Calculated properties

Within optB86b-vdW, cubic Br6 Fr2 Nb1 (111) in Fm-3m, no. 225 (12.4 Å thin film) is found to have a theoretical energy band gap of 0.00 eV.
Within PET-OMat-S (machine-learned potential), neutral S$_{Se}$ in tetragonal Al2 S2 Se1 in I4$_{1}$md, no. 109 (vs. pure elements, 40 atoms/cell) is found to have a ΔE$_{f}$ of -0.26 eV.
Within PBEsol, monoclinic Mn3 Pd7 in C2/m, no. 12 (remark: not the ground state) is found to have a D(E) averaged from about 0.2 eV below to about 0.2 eV above E$_{F}$ of 0.770 states/eV per atom, a spin polarization near E$_{F}$ of 12.81 %, a G$_{Hill}$ of 61.63 GPa, a Young's modulus E in the Hill approximation of 165.1 GPa, a highest spin moment of any atom of 3.962 μ_B and a Poisson's ratio ν$_{H}$ in the Hill approximation of 0.340.
cubic Ge1 Hf1 Ru2 in Fm-3m, no. 225 was studied in SevenNet-0 (machine-learned potential), where its ΔH$_{f}$ equals -0.63 eV atom⁻¹.
Neutral V$_{N}$ (site 1 of 6) in trigonal Hf1 N6 Nb1 Zr4 in P3m1, no. 156 (vs. pure elements, 36 atoms/cell) was studied in SevenNet-0 (machine-learned potential), where its ΔE$_{f}$ equals 3.13 eV.
A (11-20)-oriented film of Ba1 Ge1 Zn1 (~9 Å thick) was studied in r2SCAN, where its theoretical direct gap E$_{g}$,dir equals 0.165 eV.
ζ′-Au$_{5}$Sn was studied in r2SCAN, where its unit-cell edge length a equals 5.155 Å and its c lattice constant equals 14.38 Å. Experimentally, it has a = 5.092, c = 14.333 Å (diffraction).
Within r2SCAN, tetragonal Ga4 Ge1 La1 Rh1 Si1 in P4mm, no. 99 is found to have a D(E) averaged from about 0.4 eV below to about 0.4 eV above E$_{F}$ of 0.322 states/eV per atom, a G$_{Hill}$ of 35.76 GPa, a Young's modulus E in the Hill approximation of 95.50 GPa, a mixing enthalpy with respect to P4/mmm LaRhGa$_{4}$Si$_{2}$ and P4/mmm LaRhGa$_{4}$Ge$_{2}$ of -0.658 meV atom⁻¹, a Poisson's ratio ν$_{H}$ in the Hill approximation of 0.336 and a polycrystalline longitudinal sound velocity of 4.567 km/s.
Within MACE-MPA-0+D3(BJ) (machine-learned potential), monoclinic Br1 H1 O1 Sr1 (010) in C2/m, no. 12 (8.5 Å thin film) is found to have a surface formation energy of 0.56 J/m².
Within r2SCAN, cubic Ir1 Mn1 Ta1 Ti1 (110) in F-43m, no. 216 (4.3 Å thin film) (remark: doubtful) is found to have a theoretical energy band gap of 0.00 eV.
Within MS0, rhombohedral Pb3 S2 Se3 Sn2 (11-20) in R3m, no. 160 (8.4 Å thin film) (remark: doubtful: it includes the strain energy of another functional's geometry) is found to have a surface formation energy of 0.22 J/m².
A (001)-oriented film of Ni4 O5 Zn1 (thickness ≈ 7 Å, indexed as {110} in the underlying cubic cell, Co substituted for the outermost Ni) was studied in TM (remark: doubtful), where its WF equals 3.90 eV.
The (010) surface of Cd4ZnS3Se2 in Cm (4.1 Å film) was studied in BEEF-vdW (remark: doubtful: it includes the strain energy of another functional's geometry), where its surface formation energy equals 0.30 J/m².
Neutral V$_{Y}$ in trigonal Ga6 Rh1 Y2 in P-3, no. 147 (vs. pure elements, 27 atoms/cell) was studied in r2SCAN, where its ΔE$_{f}$ equals 2.95 eV.
Within BLYP, Ga$_{Co}$ (next to 1 Cu, 1 In and 6 Sb) in trigonal Co2 Cu2 In3 Sb3 in P3m1, no. 156 (sublattice concentration 1/6) (remark: doubtful: it includes the strain energy of another functional's geometry) is found to have a ΔE$_{sub}$ of -0.27 eV.
Within r2SCAN, rhombohedral BaCeO3 in R-3c is found to have a theoretical direct gap E$_{g}$,dir of 2.474 eV. In experiments on BaCeO3 (Pnma), the band gap is 4.1 eV (optical absorption).
Within PBEsol, LaYAgZn in P4mm is found to have a D(E) averaged from about 0.2 eV below to about 0.2 eV above E$_{F}$ of 0.978 states/eV per atom, an average Fermi velocity of 2.739 10⁵ m/s, a G$_{Hill}$ of 24.03 GPa, a Young's modulus E in the Hill approximation of 63.90 GPa, an elastic stiffness constant C$_{11}$ of 81.28 GPa and an elastic stiffness constant C$_{12}$ of 51.46 GPa.
Within PBEsol+SOC, La$_{Ti}$ in monoclinic F5 Ga1 Ti1 in C2/c, no. 15 (sublattice concentration 1/4) is found to have a total magnetic moment per cell of 0.998 μ_B, a highest spin moment of any atom of 0.423 μ_B and a highest atom-resolved orbital moment m$_{L}$ in absolute value of 0.031 μ_B.
K$_{La}$ (next to 1 Ca, 3 La and 12 Pt) in monoclinic Ca1 La3 Pt8 in Cm, no. 8 (sublattice concentration 1/9) was studied in rMS-RPBEl, where its D(E) averaged from about 0.4 eV below to about 0.4 eV above E$_{F}$ equals 0.554 states/eV per atom.
Within HSE06, neutral Si$_{Ti}$ (site 1 of 2) in orthorhombic Hf1 O8 Si1 Ti2 in Imm2, no. 44 (vs. pure elements, 48 atoms/cell) (remark: doubtful: it includes the strain energy of another functional's geometry) is found to have a ΔE$_{f}$ of 2.18 eV.
Neutral V$_{Ir}$ in tetragonal Co2 Ir2 Ti1 Zn2 Zr1 in P-4m2, no. 115 (32 atoms per supercell) was studied in r2SCAN, where its D(E) averaged from about 0.4 eV below to about 0.4 eV above E$_{F}$ equals 0.368 states/eV per atom.
Within r2SCAN+D3(BJ), Sb$_{Se}$ in 1T-VSe$_{2}$ (sublattice concentration 1/18) (remark: doubtful: it includes the strain energy of another functional's geometry) is found to have a ΔE$_{sub}$ of 1.49 eV.
Within MS2, neutral Si$_{Fe}$ in trigonal Fe2 Si3 in P-3m1, no. 164 (30 atoms per supercell) is found to have a D(E) averaged from about 0.4 eV below to about 0.4 eV above E$_{F}$ of 0.421 states/eV per atom.
Hf substituting for Ta in TaNb2Ge6 in C222 (1 in 4) was studied in HISS, where its D(E) averaged from about 0.4 eV below to about 0.4 eV above E$_{F}$ equals 0.256 states/eV per atom.
Neutral H$_{i}$ in tetragonal Ca2 Cu1 P3 Pt7 in I-4m2, no. 119 (vs. pure elements, 26 atoms/cell) was studied in PBEsol, where its ΔE$_{f}$ equals 0.31 eV.
Ba$_{Sr}$ in rhombohedral Ga1 Mg1 Ni1 Sr1 in R3m, no. 160 (sublattice concentration 1/8) was studied in PET-MAD-S 1.6 (machine-learned potential), where its ΔE$_{sub}$ equals 0.05 eV.
monoclinic Mo2 O8 Zr1 in C2/m, no. 12 was studied in r2SCAN+D3(BJ), where its unit-cell edge length a equals 9.776 Å, its b-axis lattice constant equals 6.020 Å, its c lattice constant equals 5.439 Å, its density equals 4.277 g/cm³, its mean NN distance equals 1.790 Å and its average bond length from Zr to its 6 closest atoms equals 2.083 Å. In the lab, Mo2 O8 Zr1 (phase not stated) shows a density of 3.9 g/cm³.
cubic Ga1 Yb1 (110) in Pm-3m, no. 221 (5.0 Å thin film) was studied in PBEsol (remark: doubtful: two programs disagree under PBEsol), where its D(E) averaged from about 0.2 eV below to about 0.2 eV above E$_{F}$ equals 0.838 states/eV per atom.
Within HSE06, orthorhombic Al1 Au5 Pd6 (001) in Immm, no. 71 (18.7 Å thin film) (remark: doubtful: it includes the strain energy of another functional's geometry) is found to have a surface formation energy of 1.08 J/m².
Within LAK, Hg$_{Au}$ in orthorhombic Au1 Fr1 Se1 in Cmcm, no. 63 (25% Hg substitution) is found to have a theoretical energy of the lowest unoccupied state relative to the highest occupied state of 0.000 eV.
Within revTPSS, orthorhombic Li2 O3 Si1 (110) in Cmc2$_{1}$, no. 36 (9.3 Å thin film) is found to have a valence band maximum below the vacuum level of 5.71 eV.
Within r2SCAN, orthorhombic Ga4 Sr3 in Immm, no. 71 is found to have a unit-cell edge length a of 4.327 Å, a b-axis lattice constant of 4.787 Å, a c lattice constant of 19.48 Å, a density of 4.459 g/cm³, a mean NN distance of 2.886 Å and a smallest interatomic separation of 2.491 Å.